{"formula": "Ta2TiSi3C6", "sg": "P3m1", "xc": "MACE-MPA-0 (machine-learned potential)", "remark": "without LO-TO splitting", "highest Γ-point phonon frequency [cm-1]": 691}
{"formula": "CuNb2S5O", "sg": "P1", "case": "+4.5% uniaxial strain along [010], other dimensions held", "xc": "DFT (r2SCAN)", "remark": "without LO-TO splitting", "highest Γ-point phonon frequency [cm-1]": 661}
{"formula": "Nb8Ag", "sg": "I4/mmm", "case": "biaxially strained by +0.5% in the (001) plane", "xc": "PET-OMat-S (machine-learned potential)", "remark": "without LO-TO splitting", "highest Γ-point phonon frequency [cm-1]": 208}
{"formula": "Ga6PAs4Sb", "sg": "P3m1", "xc": "DFT (r2SCAN)", "remark": "without LO-TO splitting", "highest Γ-point phonon frequency [cm-1]": 355}
{"formula": "MgY2ScO", "sg": "P4/mmm", "xc": "SevenNet-0 (machine-learned potential)", "remark": "without LO-TO splitting", "highest Γ-point phonon frequency [cm-1]": 236}
{"formula": "BaSbO3", "sg": "R-3", "case": "constrained to the BaBiO3 lattice", "xc": "DFT (r2SCAN)", "remark": "without LO-TO splitting", "highest Γ-point phonon frequency [cm-1]": 546, "experimental value": "unstrained BaSbO3 (breathing-distorted cubic perovskite, Fm-3m): highest zone-centre phonon 672 cm⁻¹ (powder, Raman scattering)"}
{"formula": "ZrPbO4", "sg": "I-4m2", "xc": "SevenNet-l3i5 (machine-learned potential)", "remark": "without LO-TO splitting", "highest Γ-point phonon frequency [cm-1]": 581}
{"formula": "HZnOF", "sg": "Pnma", "case": "+4.5% shear, axes [100] and [010]", "xc": "PET-OMat-S (machine-learned potential)", "remark": "without LO-TO splitting", "highest Γ-point phonon frequency [cm-1]": 3529}